First-principles data

1. Ag5Si2 (Cmcm, no. 63): r2SCAN cell volume per atom 17.4 A^3/atom
2. Ti6CO2 (P-31m, no. 162): anisotropic Eliashberg theory in r2SCAN anisotropic Migdal–Eliashberg critical temperature Tc (r²SCAN, SOC-corrected where applicable) 15.1 K
3. BaBi2O4 (C2/m): a photodiode's simulation (drift-diffusion, with HSE06's gap and AMSET on r2SCAN's bands) photodiode f_3dB 1.34 GHz, bandwidth-efficiency product (BEP) 1.34 GHz, saturation photocurrent per unit area 270.5 A/cm², quantum efficiency η at λ = 266 nm 100 %
4. VIr2 (I41/amd): r2SCAN ρ_calc 17.43 g cm⁻³, energy relative to competing phases 35 meV per atom, cohesive energy 6.84 eV/atom, electronic DOS g(EF) 0.65 per eV per atom
5. Mg2SiO4 (Cmc21): r2SCAN0 cell volume per atom 8.5 A^3/atom [experiment: Mg2SiO4 (Pnma): volume 10.37 Å³/atom (diffraction)]
6. Ca2FePdO6 (P21/c): r2SCAN QS of ⁵⁷Fe 0.35 mm/s
7. KHo2CuSe4 (Cmcm): r2SCAN ρ_calc 6.16 g cm⁻³, energy relative to competing phases -13 meV per atom
8. GeSb2Se4 (R3m, no. 160): r2SCAN+rVV10 ΔEf -0.23 eV/atom
9. Ti2PbO5 (C2, no. 5): HSE06 calculated Eg 3.61 eV
10. ZnNi6Sb (Fm-3m, no. 225): r2SCAN net magnetic moment μ 0.16 μB per atom
11. sulphotsumoite (Bi3Te2S): vdW-DF-cx cell volume per atom 31.4 A^3/atom
12. UCa2SrN4 (Fmm2, no. 42): r2SCAN net magnetic moment μ 0.00 μB per atom
13. Al2Zn3Ba (P6/mmm, no. 191), (11-21)-oriented surface: r2SCAN+rVV10 work function 3.27 eV
14. benitoite-type BaSi4O9: HSE06 ΔEf -2.98 eV/atom
15. hexagonal InSc3 (P63/mmc, no. 194): r2SCAN, with independent particles k (film, λ = 365 nm) 2.19, index of refraction of the film at 365 nm 2.10
16. wolframite nickel tungstate: r2SCAN+U with the gap of HSE06, with independent particles k (film, λ = 193 nm) 1.46, index of refraction of the film at 193 nm 2.17
17. trivanadium heptoxide (V3O7) (C2/c, no. 15), gap: own, wavelength: 589, thickness: 200: r2SCAN+U with independent particles and r2SCAN+U's gap, where absorption reaches 1 per μm (remark: 0.69 eV above the gap) threshold energy hν for an absorption coefficient of 1 per micron 1.54 eV
18. Pd6S (P21/c): r2SCAN ΔEf -0.13 eV/atom
19. Na3TeF (Pm-3m), temperature: 900, carriers: holes, doping: 19: r2SCAN AMSET-calculated p-type mobility at 900 K along the axis with the second-highest mobility 1 cm²/Vs, POP share of the total hole scattering rate at 900 K (pure crystal) 96 %, polar optical phonon scattering rate of holes in the pure crystal at 900 K 1211.6 per ps, hole mobility at p = 10¹⁹ cm⁻³ and 900 K (AMSET) 1 cm²/Vs, AMSET electrical conductivity at 900 K for a hole concentration of 10¹⁹ cm⁻³ 2 S/cm, (S²σ)_max for hole doping along the highest-PF axis (AMSET, T = 900 K) 10.8 μW/(cm K²)
20. ordered Mg0.75Cd0.25S (Pmn21, no. 31), temperature: 900, bands: hse06, carriers: holes, doping: 19: AMSET without the carriers' screening of phonons (r2SCAN's bands fitted to HSE06's, with spin-orbit coupling) AMSET-predicted Seebeck coefficient α at nh = 10¹⁹ cm⁻³ and T = 900 K 578 μV K⁻¹, (S²σ)_max for hole doping (AMSET, T = 900 K) 4.0 μW/(cm K²), (S²σ)_max for hole doping along the highest-PF axis (AMSET, T = 900 K) 4.6 μW/(cm K²), best-to-worst-axis S²σ ratio at 900 K from AMSET, at the hole concentration that maximises the best-axis S²σ 1.4, ZT_max (p-type, T = 900 K, κph assumed) 0.32
21. AlSr3O4F (I4/mcm, no. 140): r2SCAN ΔEf -3.35 eV/atom
22. NaRa3Ti5Ta3O21 (Cmc21): r2SCAN bulk elastic modulus 155 GPa
23. In4Bi2Se9 (P-3c1, no. 165): phonons at Γ and the response to a field (r2SCAN) static permittivity entered in the AMSET transport calculation 31.2, effective polar-mode energy Epo 22 meV
24. SnH6S2Cl6 (P213): HSE06 calculated Eg 3.87 eV